compound  symmetry  case  theory  remark  calculated lowest direct bandgap [eV]  observed
ordered Mg0.25Cd0.75Se0.75Te0.25  P3m1, No. 156  fixed MgZn3Se3Te cell  hybrid DFT (HSE06)  -  1.364  -
CuCNSe  P63mc, No. 186  fixed CuCNS cell  DFT (PBEsol)  -  1.913  -
Nb2SrCa3O9  P-3m1, No. 164  -  DD-RSH-CAM  -  6.024  -
IrSb3  Im-3  -2.4% biaxial strain in the (111) plane, other dimensions held  sX-LDA  -  0.159  -
IrTaSi  F-43m, No. 216  -  GW (G0W0@HSE06)  -  2.149  -
Y2SSe2  R-3m, No. 166  fixed Bi2SSe2 cell  DD-RSH-CAM  -  3.445  -
InAlP2  P-4m2  +0.5% biaxial strain in the (110) plane  DFT-LDA  -  1.627  Al0.5In0.5P (alloy, F-43m): smallest direct gap = 2.69 eV (film, 5 K)
HgCs2GeSe4  I-42m, No. 121  -  AM05  -  1.747  -
Pb2Zn2S3Se  P3m1  -  ωB97X  -  6.103  -
Ag2H6As2IBr  Pm  -  optB88-vdW  -  1.950  -
BeSrSbH  P3m1, No. 156  uniaxial strain ∥ [0001]: +3%  DFT-LDA  -  2.086  -
ordered In0.25Ga0.25Sc0.5N  R3m, No. 160  -  hybrid DFT (HSE06)  -  2.354  -
SnAg2MgSe4  I-4, No. 82  -  hybrid DFT (HSE06)  -  1.317  -
Al2MgO4 spinel  -  -  hybrid DFT (HSE06)  -  7.197  -
ScLuTe2BrCl  Pmm2, No. 25  -  DFT (r2SCAN)  -  1.167  -
Ca2VAsO7  Cm  -  hybrid DFT (HSE06)  -  5.394  -
CN  Pnnm, No. 58  +2.4% equibiaxial strain in (010), other strain components zero  DFT (r2SCAN)  doubtful: the cell may not be fully relaxed  4.305  -
ScLiCs2Cl6  P-3m1, No. 164  fixed Cs2LiAlCl6 cell  DFT (r2SCAN)  -  4.344  -
ordered LuHf0.5Zr0.5NO2  C2, No. 5  -  DD-RSH-CAM+SOC  -  4.861  -
AlAgSe2  P42/m, No. 84  -  hybrid DFT (HSE06)  -  3.675  AlAgSe2 (chalcopyrite, I-42d): band gap = 2.55 eV
α-SnS  Pnma  -1.2% biaxial strain in the (010) plane  DFT (PBEsol)  doubtful: it relaxed to a cell whose proportions differ from the given one's by over 8%  0.583  unstrained SnS (alpha-SnS, orthorhombic Pnma): smallest direct gap = 1.39 eV (single crystal, 27 K, spectroscopic ellipsometry)
SnZnPAs  I212121, No. 24  -  HSE12  -  1.430  -
ordered Mg0.75Cd0.25S0.25Se0.25Te0.5  Cm, No. 8  at a pressure of 4 GPa  hybrid DFT (HSE06)  -  2.536  -
PNO  Cc, No. 9  -  evGW0@r2SCAN  -  8.616  -